Dy2CuGe4O12 (space group P-1)
functional: r2SCAN+rVV10
E_f: -2.34 eV atom⁻¹

MgZnTe2 (space group P-4m2)
functional: r2SCAN+rVV10
E_f: -0.76 eV atom⁻¹

Rb2AgVCl6 (space group P-3m1), bands: r2scan, kelvin: 600
functional: r2SCAN+DMFT on the frontier bands at 600 K, paramagnetic
PM-phase bandgap Eg with the frontier bands treated in DMFT: 3.7 eV
screened local moment along a single axis in paramagnetic frontier-band DMFT: 2 Bohr magnetons

Al2CS (space group I-42d), compare: mixture
functional: LDA against the same mixture relaxed again
LDA decomposition energy (compound minus competing-phase mixture): -25 meV atom⁻¹

Ba3Br4Cl2 (space group P1)
functional: diffusion Monte Carlo on cohesion (with LDA's fixed nodes)
diffusion Monte Carlo cohesive energy: 4.32 eV atom⁻¹

Sc5Co (space group C2/m), (100) surface
functional: r2SCAN
surface energy per unit area: 1.16 J m-2

CMn6 (space group Cmcm)
functional: r2SCAN
calculated band gap: 0.00 eV

As2Rb4S5 (space group Cc)
functional: r2SCANh
calculated minimum direct band gap: 3.15 eV
calculated band gap including spin-orbit coupling: 3.03 eV
density: 2.91 g/cm^3
decomposition energy (negative if stable): 26 meV atom⁻¹

GaNi2Pt (space group P4/mmm), non-spin-polarized
functional: r2SCAN
volume per atom: 12.4 Å³/atom

stannite-type CuGaS4Zn2
functional: HSE06
calculated minimum direct band gap: 2.64 eV
calculated band gap including spin-orbit coupling: 2.63 eV

Cu3Gd3Sb4 (space group I-43d)
functional: r2SCANh
r2SCANh band gap: 0.57 eV
difference between the direct and fundamental band gaps (r2SCANh): 0.05 eV

LiRbS (space group P4/nmm)
functional: r2SCAN
volume per atom: 23.6 Å³/atom
measured: volume 23.67 Å³/atom (diffraction)

RbK2Ag3P2 (space group R-3m)
functional: r2SCAN+rVV10
shear modulus: 15 GPa
Young's modulus of elasticity: 39 GPa

MgS (space group F-43m)
functional: r2SCAN+rVV10
density: 2.08 g/cm^3
decomposition energy (negative if stable): 58 meV atom⁻¹
crystal binding energy relative to isolated atoms: 4.09 eV atom⁻¹
measured: MgS (Fm-3m): cohesive energy 739 kJ/mol, or 3.83 eV per atom (heats of formation); MgS (cubic, Fm-3m): density 2.68 g/cm³ (298 K)

CuSn2As3 (space group Cc)
functional: r2SCAN
density: 5.69 g/cm^3
decomposition energy (negative if stable): -48 meV atom⁻¹
crystal binding energy relative to isolated atoms: 3.27 eV atom⁻¹
D(EF): 0.01 per eV per atom

As16S17 (space group P2), (20-1) surface
functional: r2SCAN+rVV10
surface energy per unit area: 0.17 J m-2

V4GaSnC2 (space group P-6m2)
functional: r2SCAN
volume per atom: 12.6 Å³/atom

Ca8Y (space group I4/mmm), (110) surface
functional: r2SCAN
surface energy per unit area: 0.47 J m-2

GeMo (space group P213)
functional: r2SCAN
density: 9.12 g/cm^3
decomposition energy (negative if stable): 73 meV atom⁻¹
crystal binding energy relative to isolated atoms: 4.83 eV atom⁻¹
D(EF): 0.67 per eV per atom

AlCuHg2S4 (space group I-4)
functional: HSE06
calculated band gap: 1.34 eV

H8Zr5 (space group I4/m)
functional: PBEsol
volume per atom: 10.2 Å³/atom

Mn5O13Sr5 (space group P4/m)
functional: HSE06
maximum local magnetic moment: 3.17 Bohr magnetons
net magnetization: 0.00 T
energy of the lowest non-ferromagnetic order relative to the ferromagnetic state: -45 meV per magnetic atom

KSr4(BO3)3 (space group Ama2)
functional: r2SCAN
net magnetic moment μ: 0.00 Bohr magnetons per atom

Al4CoGd (space group Cmcm), double counting: fixed, bands: r2scan, kelvin: 600
functional: r2SCAN+DMFT at 600 K with a fixed double counting, paramagnetic
energy gap from paramagnetic DMFT: 0.0 eV
DFT+DMFT mass enhancement factor: 1.09
Sommerfeld constant per formula unit calculated within DMFT: 5.2 mJ/(mol K²)
largest long-lived local moment along one axis in paramagnetic DMFT: 0.07 Bohr magnetons
largest single-axis instantaneous local moment from dynamical mean-field theory: 1.27 Bohr magnetons

Cu3SiO4 (space group C2)
functional: r2SCANh
maximum local magnetic moment: 0.56 Bohr magnetons
net magnetization: 0.00 T
energy of the lowest non-ferromagnetic order relative to the ferromagnetic state: -10 meV per magnetic atom

Nb2MnCo3 (space group P63/mmc)
functional: PBEsol+DMFT at 600 K with a fixed double counting, paramagnetic
energy gap from paramagnetic DMFT: 0.0 eV
DFT+DMFT mass enhancement factor: 1.84
Sommerfeld constant per formula unit calculated within DMFT: 58.2 mJ/(mol K²)
largest single-axis instantaneous local moment from dynamical mean-field theory: 2.49 Bohr magnetons
largest long-lived local moment along one axis in paramagnetic DMFT: 1.50 Bohr magnetons

BaSr4O5 (space group C2/m)
functional: r2SCAN+rVV10
volume per atom: 17.8 Å³/atom

Ge3K2MnO8 (space group R3m)
functional: HSE06
calculated minimum direct band gap: 1.86 eV
density: 4.09 g/cm^3
decomposition energy (negative if stable): 119 meV atom⁻¹

CdMnTe2 (space group R3m)
functional: r2SCANh
calculated minimum direct band gap: 2.31 eV
calculated band gap including spin-orbit coupling: 2.15 eV
density: 5.23 g/cm^3
decomposition energy (negative if stable): 4 meV atom⁻¹
measured: CdMnTe2 (alloy, F-43m): band gap 2.2 eV (293 K, optical absorption edge), band gap 2.1 eV (293 K, optical absorption edge)

HfReTa (space group Imma)
functional: r2SCAN
bulk modulus: 219 GPa

dimorphite (As4S3) (space group Pnma)
functional: HSE06
calculated band gap: 2.71 eV

Sr2IrN2 (space group I4/mmm), (110) surface
functional: r2SCAN
surface energy per unit area: 0.55 J m-2